DFT-PBEsol predicts that BaSrLaTaO6 [R3, No. 146] has a ΔHf of -3.16 eV per atom.
DFT-r2SCAN gives TiMnPb [P6_3/mmc, No. 194] (remark: doubtful) a N(E) within ~0.2 eV of EF of 0.540 states/eV per atom, a spin polarization near the Fermi level of -21.68 % and a largest local spin magnetic moment μ_spin of 3.889 μB.
DFT-PBEsol gives WVGe2Si2 [Cm, No. 8] (remark: without LO-TO splitting) a maximum zone-center phonon frequency (no LO-TO splitting) of 391 cm⁻¹.
DFT-r2SCAN gives SiGe9 [I-4m2, No. 119] (ε_[110] = +1.6%, uniaxial) a strain-induced change in total energy of 1.947 meV atom⁻¹ and an applied uniaxial stress (σ > 0 for tension) of 1.746 GPa.
DFT-PBEsol gives TaPt [Pmma, No. 51] a cell volume per atom of 15.9 Å^3/atom.
MACE-MPA-0 (machine-learned potential) predicts that Y2Na2S2TeSe [Amm2, No. 38] has an aggregate shear-wave velocity VS of 2.706 km/s and a Debye temperature from elastic constants of 303.9 K.
rev-vdW-DF2 gives body-centered cubic SF6 (remark: doubtful: two programs disagree under rev-vdW-DF2) a cell volume per atom of 14.3 Å^3/atom. Measurements on SF6 (C2/m) find a volume of 12.64 Å³/atom (diffraction).
DFT-r2SCAN predicts that ScInN2 [Pmmn, No. 59] has a cell volume per atom of 12.1 Å^3/atom.
MACE-MPA-0+D3(BJ) (machine-learned potential) predicts that Cd2Zn3S3Se2 [Imm2, No. 44] has a bulk modulus B0 of 63 GPa.
r2SCAN0 predicts that SrZnP [C2/m, No. 12] (in the CaZnP lattice) has a computed VBM–CBM gap of 1.90 eV.
DFT-PBEsol predicts that Nb2Ti2CN2 [Imm2, No. 44] (in the Nb2Mo2CN2 lattice) has a room-temperature resistivity of 38.8 μΩ·cm.
DFT-r2SCAN gives Ti2CoAl3 [R-3m, No. 166] (remark: without LO-TO splitting) a maximum zone-center phonon frequency (no LO-TO splitting) of 550 cm⁻¹.
DFT-r2SCAN gives ScLuO3 [P-6m2] a crystal density of 5.585 g/cc, an average nearest-neighbor distance ⟨dNN⟩ of 2.154 angstrom, a length of lattice vector a of 5.651 angstrom, a cell parameter along the c axis of 2.880 angstrom and an average distance from the Sc site to its 6 nearest neighbors of 2.139 angstrom.
PBE0 predicts that Sn2S3Se [P-1, No. 2] (under biaxial strain of +0.8% in the (100) plane) has a computed VBM–CBM gap of 2.24 eV.
DFT-PBEsol predicts that PtBiTe [Pmn2_1, No. 31] (ε_[001] = +1.6%, uniaxial) has a frequency of the lowest Γ-point optical mode (negative values denote imaginary frequencies) of 51.61 cm⁻¹.
DFT-r2SCAN predicts that CdHgZn2Te4 [R3m, No. 160] has a frequency of the lowest Γ-point optical mode (negative values denote imaginary frequencies) of 21.04 cm⁻¹.